With MS2, we obtain for K2TaNbO6 (Fm-3m) (remark: doubtful: it includes the strain energy of another functional's geometry) a relative energy vs. the Pm polymorph of 2.30 meV atom⁻¹.
Calculations on AgPAsI (Pmm2) with PBEsol yield an electronic density of states near the Fermi level (within about 0.2 eV) of 0.371 states/eV per atom and a ⟨v_F⟩ of 7.088 10⁵ m/s.
Calculations on orthorhombic ordered InP0.25Sb0.75 (Pmm2) with PBEsol yield a longest Sb bond length in the first coordination shell of 2.845 Å.
With SevenNet-0 (machine-learned potential), we obtain for orthorhombic Ag2AuIn3 (Amm2) (-1% strain applied along the [100] axis) a ΔE vs. the undeformed cell of 0.288 meV atom⁻¹ and a tension-positive uniaxial stress of -0.428 GPa.
Calculations on cubic NiSiV (F-43m) with SevenNet-l3i5 (machine-learned potential) yield an atomic volume of 13.7 Å^3/atom.
Calculations on trigonal ordered NbS0.5Se1.5 (P3m1) with GFN1-xTB (tight binding) yield an atomic volume of 17.2 Å^3/atom.
Calculations on MgZnO2 (Pmc21) (+2% uniaxial strain along [100]) with LDA (VWN) yield a theoretical band gap E_g of 2.04 eV. In experiments on Mg0.5Zn0.5O (alloy), the band gap is 4.5 eV (film).
With rSCAN, we obtain for an atomically thin sheet of NbS4W (+2% in-plane biaxial strain) an electronic density of states near the Fermi level (within about 0.2 eV) of 0.380 states/eV per atom.
Calculations on trigonal AlNaTe2 (P3m1) with BLYP yield a formation energy per atom of -0.73 eV/atom.
With PBEsol, we obtain for Ge3SnO8 (P2/m) a theoretical band gap E_g of 1.15 eV.
Calculations on Hf3SiSe8 (C2/m) with PET-MAD-S 1.6 (machine-learned potential) (remark: without LO-TO splitting) yield a highest-frequency Γ mode without LO–TO splitting of 304 cm^-1.
Calculations on wurtzite lithium chloride (under 2 GPa) with PBE yield a unit-cell edge length a of 3.836 Å, a cell length c of 6.120 Å, a density of 1.805 g/cm3, an avg. NN distance r_NN of 2.330 Å, a minimum first-shell distance around Cl of 2.330 Å and a longest Cl bond length in the first coordination shell of 2.337 Å. In experiments on LiCl (P63mc), a = 3.852, c = 6.118 Å (film, 223 K, powder X-ray diffraction). In experiments on LiCl (rock-salt, Fm-3m) at ambient pressure, the density is 2.07 g/cm³.
With HSEsol, we obtain for orthorhombic GeO6Si2 (C222) a theoretical E_g^dir of 6.389 eV.
With PBEsol, we obtain for hexagonal C2SiTa3 (P63/mmc) (-1% (0001) biaxial strain) an atomic volume of 12.5 Å^3/atom.
Calculations on rhombohedral AsIMg2 (R3m) (-1.5% (0001) biaxial strain) with HSE06@PBE yield a theoretical E_g^dir of 1.542 eV.
Calculations on alpha-quartz SiO2 (P3221) with PBE yield a relative energy vs. the C2221 polymorph of 6.20 meV atom⁻¹.
Calculations on orthorhombic CSiZr2 (Pmmn) with LAK yield an electronic density of states near the Fermi level (within about 0.2 eV) of 0.218 states/eV per atom.
Calculations on B2 AlNi (Pm-3m) with EAM (force field) yield a G_Hill of 24.29 GPa, a VRH-averaged elastic modulus E of 67.38 GPa, a second-order elastic constant C11 of 104.1 GPa, a second-order elastic constant C12 of 97.25 GPa, a second-order elastic constant C44 of 65.40 GPa and a Voigt-Reuss-Hill Poisson ratio ν_VRH of 0.387. Measurements on AlNi (Pm-3m) find a shear modulus of 71.5 GPa (B2, 298 K), a Young's modulus of 183.1 GPa (ultrasonic pulse-echo), a C11 of 204.6 GPa (single crystal), a C12 of 143.2 GPa (B2), a C44 of 112.1 GPa (single crystal) and a Poisson's ratio of 0.31 (CsCl type (B2)).
With PBEsol, we obtain for trigonal ordered Sc0.5Al0.5N (P-3m1) (+1.5% (0001) biaxial strain) a lowest optical phonon frequency at Γ (imaginary shown as negative) of 121.8 cm^-1.
Calculations on tetragonal Mg2MnO4Zn (P4mm) with SevenNet-l3i5 (machine-learned potential) (remark: not the ground state) yield a B_0 of 134 GPa.
With LDA, we obtain for Pt2Mo-type Ni2V (Immm) (-1% (100) biaxial strain) (remark: doubtful: the average over energy may be far from the value at the Fermi level itself, and can even change the other way) an electronic density of states near the Fermi level (within about 0.2 eV) of 0.831 states/eV per atom.
With r2SCAN, we obtain for trigonal Al10TaW (P312) (-2.4% strain applied along the [11-20] axis) a ΔE vs. the undeformed cell of 6.095 meV atom⁻¹ and a tension-positive uniaxial stress of -5.206 GPa.
With PBE+U, we obtain for tetragonal Mg2NiO7Si2 (P-421m) a unit-cell edge length a of 7.543 Å and a cell length c of 5.025 Å.
Calculations on an atomically thin sheet of zirconium(IV) sulfide (-1.5% in-plane biaxial strain) with GFN1-xTB (tight binding) (remark: without LO-TO splitting) yield a highest-frequency Γ mode without LO–TO splitting of 296 cm^-1.